At the WC level, LaNi$_2$Ge$_2$ (space group I4/mmm, No. 139) shows a mean atomic volume of 17 Å³/atom.
Experiment gives GeO2 (P42/mnm) a volume of 9.26 Å³/atom (diffraction). According to PBE, β-quartz GeO2 (space group P6222) has a mean atomic volume of 17 Å³/atom.
At the PW91 level, RuRhGa$_2$ (space group P4/mmm, No. 123) shows a near-Fermi-level density of states (DOS, window half-width ≈ 0.2 eV) of 0.340 states/eV per atom and a mean carrier speed at the Fermi energy of 6.227 10⁵ m/s.
At the LDA level, CdO6Sr2W (space group No. 44) (remark: doubtful: it includes the strain energy of another functional's geometry) shows an enthalpy of formation of -2.8 eV atom⁻¹.
At the revPBE level, alpha-FeSO$_4$ (spins ferromagnetic) shows a net magnetization of 0.7 μB per atom.
At the PET-OMat-S (machine-learned potential) level, ZrAg5 (space group F-43m) (remark: without LO-TO splitting) shows a highest Γ-point phonon frequency of 275 1/cm.
At the MACE-MPA-0 (machine-learned potential) level, LiGaTe$_2$ (space group P4/mmm, No. 123) shows a mean atomic volume of 26 Å³/atom.
At the LDA+U level, Sb$_2$Sr$_2$CaFe$_2$O$_8$ (space group I4/mmm, No. 139) shows a net magnetization of 0.5 μB per atom.
According to PET-OMat-S+D3(BJ) (machine-learned potential), TaNb3P4 (space group C2) has a mean atomic volume of 16 Å³/atom.
At the PBEsol level, ScPtCdAl (space group F-43m) shows a near-Fermi-level density of states (DOS, window half-width ≈ 0.2 eV) of 0.457 states/eV per atom and a mean carrier speed at the Fermi energy of 4.999 10⁵ m/s.
According to PBE, Sr$_2$ZrTiO$_6$ (space group I4/m, No. 87) (+3% biaxial strain in the (110) plane) (remark: doubtful) has an orientationally averaged effective hole mass (harmonic average) of 1.867 m_e.
At the LDA level, SnSc$_2$Te$_4$ (space group R$\bar{3}$m, No. 166) (remark: doubtful: the gap is so narrow that the bands may be crossed or inverted) shows a calculated VBM–CBM gap of 0.1 eV.
At the PBEsol level, ZrWMo$_4$N$_6$ (space group P3m1, No. 156) (-2.4% uniaxial strain along [1-100]) shows a mean atomic volume of 10 Å³/atom.
According to PBEsol, NaBaTiBiO6 (space group F-43m) has a calculated VBM–CBM gap of 0.7 eV.
According to PBEsol, Ru$_2$GeSi (space group P2$_1$/m, No. 11) has a ⟨d⟩ from the Ru site to its 10 NNs of 2.668 Å.
According to PBE, zinc blende YN has a polycrystalline transverse sound velocity of 2.660 km s⁻¹ and a Debye temperature from elastic wave velocities of 338.2 K.
According to PW91, PbSiGe$_2$ (space group P3m1, No. 156) (at 1.5 GPa) has an electronic DOS g(E$_F$) of 0.221 states/eV per atom and a mean carrier speed at the Fermi energy of 4.313 10⁵ m/s.
At the PBE0@PBE level, a 2D sheet of Mo$_2$SSe$_3$ (-0.75% biaxial strain in its plane) (remark: doubtful) shows a conduction band minimum below the vacuum level of 3.4 eV.
According to PBE, AlNbO$_4$ (space group P$\bar{4}$m2, No. 115) (remark: without LO-TO splitting) has a highest Γ-point phonon frequency of 725 1/cm.
According to PET-OMat-S+D3(BJ) (machine-learned potential), YSc$_3$InN$_5$ (space group Cm, No. 8) has a mean atomic volume of 12 Å³/atom.
At the PBEsol level, In4YSc3N8 (space group P3m1) (-1% biaxial strain in the (11-20) plane) shows a mean atomic volume of 15 Å³/atom.
According to r2SCAN, InCuO (space group P4$_3$22, No. 95) has an enthalpy of formation of -0.5 eV atom⁻¹.
According to PBEsol, Ba$_3$Sc$_2$O$_6$ (space group I4/mmm, No. 139) (on the lattice of Ba3In2O6) has a calculated VBM–CBM gap of 2.0 eV.
According to LDA, RbAlO$_2$ (space group Fd$\bar{3}$m, No. 227) (-1.5% biaxial strain in the (110) plane) (remark: doubtful) has an orientationally averaged effective hole mass (harmonic average) of 1.387 m_e.